Computed values

PBEsol gives ScZr2MgN (P4/mmm) (+0.8% biaxial strain in the (001) plane) an atomic volume of 18 Å³/atom.

PBEsol predicts that zinc gallate (ZnGa₂O₄) (No. 63) has a static k value of 29. When ZnGa2O4 (Fd-3m) is measured, the static permittivity is 10.5 (microwave Hakki-Coleman resonator).